MS2 run on Ni3V2O8 (Cmce) finished: theoretical smallest direct band-gap energy E_g,dir = 2.11 eV [observed: band gap 2.29 eV (Kagome staircase, single crystal, 300 K, optical absorption)]
r2SCAN0 run on monoclinic Ba₂RbP₅O₁₅ (Pc, no. 7), r²SCAN-relaxed geometry finished: theoretical bandgap = 8.2 eV